Simulation summary

When TbAgZn (Pnma) is calculated with DFT-PBE, the energy of formation is -0.35 eV/atom. We ran a test of r²SCAN's magnetic order (no splitting calculated) on VO(OH) (vanadium(III) oxide hydroxide) (Pnma) and found that its mean altermagnetic splitting in HSE06 is 0.000 eV. We ran optB86b-vdW on BaSn2Cl6 (C2/m) and found that its density is 3.65 g/cm³ and its energy above competing phases is 62 meV/atom. When Na2W4O13 (sodium tetratungstate) (I4/mmm) is calculated with r²SCAN+U, the net moment is 0.00 μB/atom. We ran DFT-r2SCAN on Ag5Hg2Cl9 (C2/m) and found that its energy of formation is -0.68 eV/atom. When RbLuW2O8 (P-3m1) is calculated with r²SCANh, the volume is 19.4 Å³/atom. We ran DFT-r2SCAN on CuMn2TiO6 (P-1) and found that its computed least direct gap is 0.31 eV. When K2NiF4-type dicalcium germanate is calculated with DFT-HSE06, the computed band gap is 5.12 eV. We ran r²SCAN+rVV10 on EuO(OH) (europium oxide hydroxide) (R3m) and found that its volume is 13.3 Å³/atom. When LaTaN2S (P3m1) is calculated with r²SCAN+rVV10, the density is 7.85 g/cm³, the energy above competing phases is 302 meV/atom and the cohesive energy is 6.61 eV/atom. When V2O5 (divanadium pentoxide) (P-3m1) (no spin) is calculated with DFT-r2SCAN, the energy of formation is -2.42 eV/atom. Experiment gives V2O5 (Pmmn) a formation enthalpy of -1550.2 kJ/mol (298 K). We ran r²SCAN+U on Cs3NiO2(O2)2 (C2/c) and found that its density is 3.86 g/cm³ and its energy above competing phases is 31 meV/atom. When Rb3YCl6 (P42/m) is calculated with r²SCAN+rVV10, the energy of formation is -2.53 eV/atom. When LiI (lithium iodide) (Fddd) is calculated with DFT-PBE, the volume is 39.7 Å³/atom. When LiI (Fm-3m) is measured, the volume is 27.00 Å³/atom (diffraction). We ran r²SCAN+U+rVV10 on Cs2VCl5 (P4/mmm) and found that its energy of formation is -1.96 eV/atom. We ran DFT-PBEsol on Cs3CuCoO5 (C2/m) and found that its density is 4.37 g/cm³. We ran DFT-PBE on LuCu5S4 (C2/m) (no spin) and found that its volume is 17.6 Å³/atom. When Pd2Au2Sn5Bi3 (P1) (no spin) is calculated with DFT-r2SCAN, the energy of formation is -0.11 eV/atom. We ran DFT-r2SCAN on EuGa2Se4 (Cccm) (remark: the magnetic order is undecided) and found that its largest atomic moment is 6.92 μB, its magnetisation is 0.00 T and its lead of parallel spins over the best other order is 0.0 meV per magnetic atom. When CuSe2Br (P21/c) is calculated with HSEsol, the volume is 25.2 Å³/atom. We ran r²SCAN+rVV10 on Pd(AsF6)2 (P-1) and found that its density is 4.38 g/cm³, its energy above competing phases is -52 meV/atom and its cohesive energy is 3.55 eV/atom. When K2Li3I5 (Immm) is calculated with r²SCAN+rVV10, the density is 3.52 g/cm³ and the cohesive energy is 2.82 eV/atom. We ran DFT-r2SCAN on antiperovskite Fe3SnN (Pm-3m) and found that its density is 8.32 g/cm³, its energy above competing phases is 149 meV/atom, its cohesive energy is 4.33 eV/atom and its states at Fermi level is 0.58 per eV per atom. When KCaPdSb (Pnma) is calculated with DFT-r2SCAN, the net moment is 0.00 μB/atom.